Simulation summary

optB88-vdW predicts that tetragonal MgInZr<sub>8</sub>Ag<sub>2</sub> in No. 139 (remark: doubtful: it includes the strain energy of another functional's geometry) has a ΔE<sub>f</sub> of -0.11 eV/atom.

GGA-PBEsol gives cubic MgLu<sub>2</sub>O<sub>4</sub> in No. 227 (remark: doubtful) an average lattice thermal conductivity at 300 K of 13.19 W/(m K) and a directionally averaged lattice thermal conductivity at 300 K without isotope scattering of 13.22 W/(m K).

r2SCAN+SOC gives Cu2Al2Se3S in C2 a volume per atom of 20.7 Å3/atom.

PBEsol+SOC gives cubic MgTiAuZn in No. 216 (constrained to the MgZrAuZn lattice) a lowest optical phonon frequency at Γ (imaginary shown as negative) of 79.44 cm^-1.

r2SCAN meta-GGA predicts that hexagonal Mg<sub>3</sub>Pt<sub>2</sub>PdGa<sub>3</sub> in No. 189 has a volume per atom of 16.8 Å3/atom.

HSE06 hybrid DFT gives rhombohedral Lu<sub>4</sub>S in No. 166 a density of states within about 0.2 eV of the Fermi energy of 0.880 states/eV per atom.

GGA-PBEsol gives NbPtGe in P63mc a bulk modulus K of 187 GPa.

GGA-PBEsol predicts that tetragonal ordered Ta<sub>1.25</sub>Nb<sub>0.75</sub>Pt in No. 107 has a polycrystalline P-wave velocity of 4.501 km/s, a v<sub>t</sub> (polycrystal) of 2.148 km/s and a Debye temperature Θ<sub>D</sub> from the average sound velocity of 280.7 K.

GGA-PBEsol gives hexagonal AlNb<sub>2</sub>B<sub>6</sub> in No. 191 a volume per atom of 8.8 Å3/atom.

PBEsol+SOC predicts that cubic Ce<sub>3</sub>GaN in No. 221 has a net spin moment of 0.31 μ_B/atom.

Measurements on unstrained PbS (Fm-3m) find a volume of 25.98 Å³/atom (200 K, diffraction). MACE-MPA-0 (machine-learned potential) gives galena (lead sulfide) (-0.5% [110] uniaxial strain) a volume per atom of 27.2 Å3/atom.

PET-OMat-S (machine-learned potential) predicts that cubic LiGaC in No. 216 has a lowest optical phonon frequency at Γ (imaginary shown as negative) of 425.1 cm^-1, an average lattice thermal conductivity at 300 K of 34.13 W/(m K) and a directionally averaged lattice thermal conductivity at 300 K without isotope scattering of 41.08 W/(m K).

rVV10 gives monoclinic Hf<sub>2</sub>ZrSSe<sub>5</sub> in No. 8 (+2% equibiaxial strain in (001)) a computed direct band gap of 1.096 eV.

HSE06 hybrid DFT predicts that ScHfSn in P4/nmm has a bulk modulus K of 89 GPa.

HISS gives cubic Co<sub>3</sub>Ni in No. 221 (P = 6 GPa) a computed bandgap energy of 0.00 eV.

Experiment gives unstrained Sn (I41/amd) a volume of 27.05 Å³/atom (diffraction). DFT-LDA gives beta-tin (+0.8% equibiaxial strain in (100)) a volume per atom of 26.2 Å3/atom.